Calculated properties

When unstrained WMoS4 (alloy, P63/mmc) is measured, the band gap is 1.4 eV (photoluminescence at ambient conditions).
Q: What does PBE+D3(BJ) give for WMoS4 (P-3m1) (+1% biaxial strain in the (0001) plane, other dimensions held)?
A: The theoretical band-gap energy is 0.77 eV.

Q: What does HSE03 give for tetragonal CSi<sub>9</sub> (I-4, No. 82)?
A: The theoretical direct gap E<sub>g</sub>,dir is 1.548 eV.

Task: estimate the PET-MAD-S 1.6+D3(BJ) (machine-learned potential) result for monoclinic AlInScN<sub>3</sub> (Cm, No. 8) (remark: without LO-TO splitting).
Answer: highest phonon wavenumber at q = 0 (without LO–TO splitting) 736 cm-1

Task: estimate the HSE06 result for ZnSnO2 (Pm) (at 4 GPa) (remark: doubtful: the step to a band edge, which was taken from another method's bands, may not hold here).
Answer: theoretical direct gap E<sub>g</sub>,dir 0.785 eV

Experiment gives unstrained NiLaSi (I41md) a band gap of 0 eV (a metal, no gap).
Q: What does WC give for tetragonal NiLaSi (I4<sub>1</sub>md, No. 109) ((001) plane strained biaxially by -3%)?
A: The theoretical band-gap energy is 0.00 eV.

Task: estimate the MACE-MPA-0 (machine-learned potential) result for orthorhombic Sn<sub>2</sub>PbSrO<sub>6</sub> (Amm2, No. 38) (uniaxial [010] strain of +1.5%).
Answer: volume 14.0 Å3/atom

Task: estimate the PBE+D3(BJ) result for monoclinic TaGaSe<sub>4</sub> (P2/m, No. 10).
Answer: volume 22.4 Å3/atom

Q: What does PBEsol give for Pb2SeTe (Cm)?
A: The E<sub>form</sub> is -0.45 eV/atom.

Q: What does SCAN give for hexagonal NiMg<sub>2</sub> ((10-10) plane strained biaxially by -0.75%)?
A: The electronic density of states near the Fermi level (within about 0.4 eV) is 0.458 states/eV per atom.

Q: What does PBE+D4 give for beta-InSe (P63/mmc) (at 1.5 GPa)?
A: The volume is 28.4 Å3/atom.

Task: estimate the revPBE result for trigonal GaInN<sub>2</sub> (P3m1, No. 156).
Answer: E<sub>form</sub> -0.12 eV/atom

Q: What does r²SCAN give for face-centered tetragonal indium?
A: The electronic density of states near the Fermi level (within about 0.2 eV) is 0.423 states/eV per atom and the avg. Fermi velocity v<sub>F</sub> is 15.75 10⁵ m/s.

Q: What does r²SCAN give for La3Ag3Si2Ge (P-6) (-0.5% biaxial strain in the (0001) plane)?
A: The ε<sub>zz</sub> (z normal to the (0001) plane) is 0.385 %.

Task: estimate the LDA result for Pt3Mg3ZnSn (Pmm2) (on the lattice of Pt3Cd3ZnSn).
Answer: mean NN distance 2.755 Å and Mg-site bond length averaged over the 12 nearest neighbours 2.882 Å

In the lab, MnCl2 (R-3m) shows a highest zone-centre phonon of 234.5 cm⁻¹ (298 K, A1g mode, Raman).
Q: What does rev-vdW-DF2 give for scacchite (manganese(II) chloride) (remark: not the ground state; without LO-TO splitting)?
A: The highest phonon wavenumber at q = 0 (without LO–TO splitting) is 246 cm-1.

Q: What does PBE give for hexagonal YMg<sub>4</sub>Ca (P-6m2, No. 187) ((0001) plane strained biaxially by -0.8%)?
A: The electronic density of states near the Fermi level (within about 0.4 eV) is 0.826 states/eV per atom.